Calculated properties

At the PET-OMat-S (machine-learned potential) level, ZnPdMn2 in P4/mmm (remark: not the ground state) shows a volume of 14.7 Å³/atom. At the LDA level, NiPS3 in C2/m ((001) plane strained biaxially by -1%) (remark: doubtful: the gap is so narrow that the bands may be inverted) shows a mean electron effective mass of 1.16 m_e. According to PBEsol, Sc2YN3 in P-3m1 ((10-10) plane strained biaxially by +2%) has a density of states within about 0.2 eV of the Fermi level of 0.027 states/eV per atom, an energy relative to the unstrained cell of 12.56 meV/atom and a mean in-plane stress, positive in tension of 8.125 GPa. At the r2SCAN level, bcc W shows an elastic constant C44 of 146.5 GPa, a Poisson's ratio (Hill average) of 0.294, a longitudinal speed of sound in a polycrystal of 5.287 km/s, a transverse speed of sound in a polycrystal of 2.856 km/s and an elastic Debye temperature of 378.9 K. Experimentally, it has a C44 of 160.72 GPa (bcc, single crystal, 300 K, adiabatic), a Poisson's ratio of 0.28 (bulk), a longitudinal speed of sound of 5.18 km/s (ultrasonic), a transverse speed of sound of 2870 m/s (bcc) and a Debye temperature of 400 K (compiled low-temperature limit). According to r2SCAN, Mg4Sb2Se in P4/mmm has a density of states within about 0.2 eV of the Fermi level of 0.358 states/eV per atom. At the PBEsol level, Zr4Al2CN in P-3m1 (-4.5% uniaxial strain along [11-20], other dimensions held) shows a mean distance to the nearest neighbour of 2.402 Å, a shortest distance from Al to its first shell of neighbours of 2.939 Å and a longest distance from Al to its first shell of neighbours of 3.227 Å. According to LDA, NbZrHf2Se8 in P-4m2 (remark: doubtful: it includes the strain energy of another functional's geometry) has a formation energy of -0.90 eV/atom. At the PBEsol level, Rh3O4 in Fd-3m shows a volume of 11.4 Å³/atom. At the SevenNet-l3i5+D3(BJ) (machine-learned potential) level, La2Ti2O7 in Cmc21 (-1.5% biaxial strain in the (010) plane) shows an energy relative to the unstrained cell of 6.251 meV/atom and a mean in-plane stress, positive in tension of -5.445 GPa. According to r2SCAN, SrNa2SiS4 in P-421m has a mean electron effective mass of 0.37 m_e. According to GW (G0W0@PBE), A-type Y2O3 (strained +4.5% in shear between [11-20] and [0001]) has a calculated band gap of 5.81 eV. Experiment gives unstrained Y2O3 (Ia-3) a band gap of 5.8 eV. At the MACE-MPA-0 (machine-learned potential) level, Zr7C3N4 in C2/m shows a lowest optical phonon at the zone centre (negative if imaginary) of 125.9 cm⁻¹. According to PET-OMAD-S (machine-learned potential), a sheet of In2SeS has a formation energy of -0.49 eV/atom. According to LDA, α-Ga2O3 in R-3c (uniaxially strained by +2% along [0001]) has a hole mass (harmonic mean over directions) of 1.273 m_e. At the PBE level, ZnSiO3 in Cm shows a formation energy of -1.95 eV/atom. In the lab, ZnSiO3 (phase not stated) shows a formation enthalpy of -1260 kJ/mol (298 K). According to RPBE, ZnAgMn6N2 in P4/mmm (uniaxially strained by +3% along [110]) has a density of states within about 0.2 eV of the Fermi level of 0.876 states/eV per atom, a spin polarisation near the Fermi level of 2.27 % and a largest spin moment on one atom of 3.017 μB. At the PW91 level, VLi8O6 in R-3 ((0001) plane strained biaxially by +2.25%) (remark: doubtful: the average over energy may be far from the value at the Fermi level itself, and can even change the other way) shows a density of states within about 0.4 eV of the Fermi level of 0.241 states/eV per atom. According to BLYP, Pb2Y in P6/mmm has a formation energy of -0.18 eV/atom. In experiments on Pb2Y (phase not stated), the formation enthalpy is -111.7 kJ/mol (direct isoperibol calorimetry). At the r²SCAN+rVV10 level, hexagonal GeSb4Te7 in P-3m1 shows a lowest optical phonon at the zone centre (negative if imaginary) of 11.71 cm⁻¹. At the PET-OMat-S (machine-learned potential) level, Ag3Ca3P2As in P-6 (uniaxially strained by -1% along [1-100]) shows a volume of 20.6 Å³/atom. According to PBE, ordered Ge0.75Sn0.25 in P-4m2 (remark: doubtful) has a density of states within about 0.2 eV of the Fermi level of 0.067 states/eV per atom. At the r2SCAN level, ReWO6 in P4/mmm shows a density of states within about 0.2 eV of the Fermi level of 0.164 states/eV per atom. According to r2SCAN, Sn8PtPd in C222 (under uniaxial strain of +3% in the [100] direction, other dimensions fixed) has an energy relative to the unstrained cell of 6.929 meV/atom and a uniaxial stress, positive in tension of 3.157 GPa. According to PBEsol, NbYO4 in P-4m2 has a volume of 11.3 Å³/atom. Experimentally, NbYO4 (C2/c) has a volume of 12.22 Å³/atom (diffraction). According to PET-OMAD-S (machine-learned potential), ordered Si0.5Ge0.5 in P3m1 (remark: without LO-TO splitting) has a highest zone-center phonon frequency of 476 cm-1. Measurements on Si0.5Ge0.5 (diamond-type random alloy, Fd-3m) find a highest zone-centre phonon of 490 cm⁻¹ (film, 300 K, Raman scattering). At the LAK level, a 2D sheet of SnZrS2Se2 (remark: doubtful) shows an ionization energy of 6.35 eV. At the PBE+D3(BJ) level, WS3 in Pm-3m shows a volume of 25.1 Å³/atom. At the PBEsol level, dyscrasite (Ag3Sb) in Pmm2 ((001) plane strained biaxially by +1%) (remark: doubtful) shows an energy relative to the unstrained cell of 1.404 meV/atom. According to GFN1-xTB (tight binding), zincblende InAs (uniaxially strained by +1.5% along [111]) (remark: without LO-TO splitting) has a highest zone-center phonon frequency of 226 cm-1. Experimentally, unstrained InAs (F-43m) has a highest zone-centre phonon of 221.8 cm⁻¹ (polycrystal, 295 K, micro-Raman). At the LAK level, Na2FCl in P4/mmm shows a volume of 17.3 Å³/atom. According to CHGNet 0.3.0 (machine-learned potential), SnHfTe4 in I-4 ((001) plane strained biaxially by +1.2%) has an energy relative to the unstrained cell of 0.465 meV/atom and a mean in-plane stress, positive in tension of 0.137 GPa. At the PBE level, MoTiN in C2/c shows a volume of 12.2 Å³/atom.